At the r²SCAN level, Al (I4/mmm) shows an a of 2.824 Å and a cell parameter along the c axis of 3.990 Å.
According to HSE06@PBE, a two-dimensional structure of orthorhombic GeSe (N = 4 layers) has an IP of 4.8 eV. Experiment gives GeSe (orthorhombic (GeS-type, Pnma)) an ionisation energy of 5.47 eV (photoemission).
According to PBE+D3(BJ), a neutral Sn-on-Cu antisite in NiAs-type SnCu (P63/mmc) (32-atom cell, Cu-rich) (remark: doubtful: it includes the strain energy of another functional's geometry) has a formation energy E_f of 1.5 eV.
At the PET-MAD-S 1.6+D3(BJ) (machine-learned potential) level, the (010) In2Al2PAs3 surface (Cm) (10.3-Å-thick slab) shows a surface formation energy of 0.9 J m-2.
At the MS2 level, a two-dimensional structure of VReSeS3 (remark: doubtful) shows an electron affinity (EA) of 4.3 eV.
According to PET-MAD-S 1.6 (machine-learned potential), Te(As) in MgCuAs (P4/nmm) (site fraction 1/8) has a substitutional energy of 0.5 eV.
At the PBE+D3(BJ) level, I(Se) (site 2 of 3) in W2Mo2S5Se3 (P3m1) (16.7% I doping) shows an a of 3.205 Å, a cell parameter along the c axis of 24.91 Å, a ⟨d⟩ from the doped site to its 3 NNs of 2.832 Å and a per-atom volume change ΔV/V0 of 1.539 %.
According to GGA-PBE, a neutral La vacancy in LaScAl2O6 (Imm2) (40-atom cell) has an average displacement of first-nearest-neighbor atoms away from the defect site of 0.051 Å and a greatest distance moved by any host atom of 0.121 Å.
At the GGA-PBE level, Hf3ZrCN3 (Cm) shows an a of 5.623 Å, a lattice parameter b of 3.242 Å, a cell parameter along the c axis of 10.76 Å, a mass per unit volume of 11.70 g/cm³, an avg. NN distance rNN of 2.280 Å and an average nearest-neighbor distance around Zr (CN = 6) of 2.311 Å.
According to MACE-MPA-0 (machine-learned potential), ZrSiO4 (I41/amd) has a cell volume per atom of 11 A^3/atom. In the lab, it shows a volume of 10.90 Å³/atom (diffraction).
At the EAM (force field) level, Fe6CoPtPd2Ni2 (Cm) shows an isotropic aggregate VS of 2.123 km s⁻¹ and a Debye temperature ΘD from the average sound velocity of 308.7 K.
According to GGA-PBEsol, V(Ti)⁰ in anti-rutile Ti2N (supercell of 24 atoms, under titanium-rich conditions) has a formation energy E_f of 4.1 eV.
According to GGA-PBE, the (110) surface of zinc-blende AlP (F-43m) (9.7 Å film) has an electron affinity (EA) of 4.7 eV.
According to HSE, the (11-20) BP surface (R-3m) (6.4-Å-thick slab) has a calculated band gap Eg of 1.1 eV. Experiment gives bulk BP (zinc blende, F-43m) a band gap of 2.0 eV.
According to PET-OMat-S+D3(BJ) (machine-learned potential), the (100) surface of YSc4N5 (C2/m) (18.6 Å film) has a surface formation energy of 3.3 J m-2.
At the GGA-PBE level, the (010) InGaAsP surface (Pmc21) (14.3-Å-thick slab) shows an IP of 4.8 eV.
At the RPBE level, the (10-10) NbReSi surface (P-62m) (5.9-Å-thick slab) shows a near-Fermi-level density of states (DOS, window half-width ≈ 0.2 eV) of 0.997 states/eV per atom.
According to DFT-LDA, the (110) B2 FeAl surface (10.3-Å-thick slab) has a magnetic moment of 0.5 μB/atom.
At the DFT-LDA level, a sheet of NbSeTe (P63mc) (1 layer) (remark: doubtful) shows a work function φ of 5.3 eV.
At the PBE+D3(BJ) level, a sheet of MnBiInTe4 (R3m) (1 layer) shows an energy of cleavage of 0.5 J m-2.
According to r²SCAN, a two-dimensional structure of ZrVSe2Te2 (Pm) (N = 2 layers) has a near-Fermi-level density of states (DOS, window half-width ≈ 0.2 eV) of 0.340 states/eV per atom, a spin polarisation near the Fermi level of 49.37 % and a max. atomic spin moment ms of 1.682 Bohr magnetons.
According to GGA-PBEsol, wurtzite MgTe has an a of 4.562 Å, a cell parameter along the c axis of 7.414 Å, a mass per unit volume of 3.775 g/cm³, an avg. NN distance rNN of 2.788 Å and a shortest interatomic distance d_min of 2.788 Å. When it is measured, a = 4.53, c = 7.38 Å (wurtzite) and the density is 3.85 g/cm³ (wurtzite).
At the GGA-PBEsol level, a (11-20) film of ScInN2 (about 7 Å thick, with Al for the outermost Sc) shows an avg. NN distance rNN of 1.946 Å, a distance between the outermost atomic planes of 5.247 Å and a nearest-neighbor distance between a substituted site and the rest of the film of 1.805 Å.
According to GGA-PBEsol, Cd substituting for Ag in NaAg2 (P6/mmm) (1 in 18) (remark: doubtful) has a substitutional energy of -0.2 eV.